Calculated properties

rhombohedral Ga2SeS [#160], strained +3.38% in shear between [1-100] and [0001]
functional: r²SCAN+D3(BJ)
computed E_gap: 1.67 eV

rhombohedral InScY6N8 [#166]
functional: SevenNet-0+D3(BJ) (machine-learned potential)
remark: without LO-TO splitting
ω_max(Γ): 566 1/cm

Ni [Fm-3m]
functional: GGA-PBE
atomic volume: 10.9 Å3/atom
expt.: volume = 10.94 Å³/atom (293 K, diffraction)

tetragonal V2LuRbO7 [#123]
functional: PBE+U
net magnetic moment μ: 0.00 Bohr magnetons per atom

Heusler MnNi2Ge
functional: r²SCAN
electronic DOS in a window of about ±0.2 eV centered on the Fermi energy: 0.539 states/eV per atom
Fermi velocity averaged over the Fermi surface: 5.018 10⁵ m/s
spin polarization near the Fermi level: -22.94 %
maximum spin magnetic moment on a single atom: 3.672 μ_B

tetragonal MoW2Nb2 [#139], +4.5% biaxial strain parallel to (001), zero out-of-plane strain
functional: DFT-LDA
computed E_gap: 0.00 eV

trigonal MoW3Se7Te [#156]
functional: GFN1-xTB (tight binding)
remark: without LO-TO splitting
ω_max(Γ): 308 1/cm

tetragonal Fe4SeTe3 [#99]
functional: vdW-DF-cx
net magnetic moment μ: 1.07 Bohr magnetons per atom

rhombohedral Ge5Si3 [#160], -1.5% biaxial strain parallel to (0001)
functional: DFT-LDA
E_strained − E_unstrained: 6.264 meV atom⁻¹
average in-plane normal stress (+ tensile, − compressive): -3.134 GPa

InNbC2 [P63mc], -3% biaxial strain in the (0001) plane
functional: HSE06@PBE
computed minimum direct band gap: 2.264 eV

cubic Ge3N4 [#220], uniaxially strained by +1.2% along [110]
functional: GGA-PBEsol
ρ: 5.722 g/cc
average nearest-neighbor distance: 1.850 angstrom
minimum first-shell distance around N: 1.850 angstrom
d_max from N to its first coordination shell: 1.857 angstrom
strain averaged over the two transverse directions: -0.318 %
expt.: unstrained Ge3N4 (phase not stated): density = 5.25 g/cm³ (300 K)

hexagonal GaInS2 [#187], same cell size and shape as InGaSe2
functional: SevenNet-l3i5+D3(BJ) (machine-learned potential)
elastic constant C11: 58.33 GPa
elastic constant C12: 21.15 GPa
elastic constant C13: -0.14 GPa
elastic constant C33: -3.98 GPa
elastic constant C44: 5.33 GPa

hexagonal Sb [#194]
functional: GGA-PBEsol
remark: without LO-TO splitting
ω_max(Γ): 78 1/cm
expt.: Sb (R-3m): highest zone-centre phonon = 150 cm⁻¹ (at room temperature, by Raman spectroscopy, on crystalline antimony of 99.999% purity)

rhombohedral BiLiO3 [#167]
functional: PBEsol+D3
computed minimum direct band gap: 0.456 eV
expt.: BiLiO3 (Pccn): optical gap = 1.7 eV (diffuse reflectance)

Al3Ta3N8 [Pm], -0.75% biaxial strain in the (001) plane
functional: GGA-PBEsol
a: 7.834 angstrom
length of lattice vector b: 3.279 angstrom
length of lattice vector c: 8.037 angstrom
ρ: 6.627 g/cc
average nearest-neighbor distance: 1.897 angstrom
minimum first-shell distance around N: 1.843 angstrom

monoclinic CuMnB8 [#12]
functional: PET-OMat-S (machine-learned potential)
atomic volume: 7.8 Å3/atom

tetragonal Fe [#139]
functional: GGA-PBE
atomic volume: 10.8 Å3/atom
expt.: Fe (Im-3m): volume = 11.78 Å³/atom (diffraction)

trigonal CrTi2CN2 [#164], -2.25% biaxial strain parallel to (11-20)
functional: GGA-PBEsol
atomic volume: 8.9 Å3/atom

tetragonal CuNiCoMo [#119], strained +0.75% in shear between [110] and [001]
functional: GGA-PBE
average nearest-neighbor distance: 2.538 angstrom
minimum first-shell distance around Cu: 2.538 angstrom
d_max from Cu to its first coordination shell: 2.608 angstrom

gamma-Mg2SiO4, -2% biaxial strain parallel to (001)
functional: GGA-PBEsol
E_strained − E_unstrained: 9.282 meV atom⁻¹
average in-plane normal stress (+ tensile, − compressive): -7.876 GPa

monoclinic AlAgSb4O12 [#10]
functional: GGA-PBE
enthalpy of formation: -1.31 eV atom⁻¹

C40 TaGe2
functional: PW91
electronic DOS in a window of about ±0.2 eV centered on the Fermi energy: 0.383 states/eV per atom

rhombohedral Ga5Sb3Bi2 [#160]
functional: PET-OMat-S (machine-learned potential)
remark: without LO-TO splitting
ω_max(Γ): 204 1/cm

Sc4GaN5 [C2/m]
functional: GGA-PBEsol
atomic volume: 10.9 Å3/atom

CsCl-type ZrNi
functional: GGA-PBEsol
ρ: 7.841 g/cc
average nearest-neighbor distance: 2.742 angstrom
a: 3.166 angstrom
average nearest-neighbor distance at the 8-coordinate Zr site: 2.742 angstrom

monoclinic TiHfO4 [#7], uniaxially strained by +1% along [100], zero transverse strain
functional: GGA-PBE
remark: doubtful: the k-points may have missed a band edge, or a crossing of bands
effective mass of electrons: 2.11 m₀

monoclinic MoWC2O2 [#8]
functional: PBE+D3(BJ)
a: 12.41 angstrom
length of lattice vector b: 2.807 angstrom
length of lattice vector c: 3.737 angstrom
ρ: 8.566 g/cc
average nearest-neighbor distance: 1.626 angstrom
β (conventional cell): 90.16 deg

hexagonal WP [#187]
functional: GGA-PBEsol
electronic DOS in a window of about ±0.2 eV centered on the Fermi energy: 0.379 states/eV per atom
Fermi velocity averaged over the Fermi surface: 6.871 10⁵ m/s

Ga4N3P [P-43m], on the lattice of Al4N3P
functional: PET-OMAD-S (machine-learned potential)
Hill shear modulus: 77.51 GPa
Young's modulus (Voigt–Reuss–Hill average): 203.3 GPa
elastic constant C11: 247.8 GPa
elastic constant C12: 146.1 GPa
elastic constant C44: 102.8 GPa
Poisson's ratio (Hill): 0.312

hexagonal InBaNH2 [#187]
functional: WC
computed E_gap: 0.00 eV

monoclinic Mo4S5Se3 [#8], -3.6% biaxial strain parallel to (100)
functional: PBE+D3(BJ)
a: 25.55 angstrom
length of lattice vector b: 3.081 angstrom
length of lattice vector c: 5.333 angstrom
ρ: 6.319 g/cc
average nearest-neighbor distance: 2.409 angstrom
minimum first-shell distance around S: 2.374 angstrom

tetragonal Ni3Co3Cu2 [#99]
functional: GGA-PBEsol
ρ: 9.379 g/cc
average nearest-neighbor distance: 2.448 angstrom
a: 3.495 angstrom
length of lattice vector c: 6.956 angstrom
average nearest-neighbor distance at the 12-coordinate Cu site: 2.468 angstrom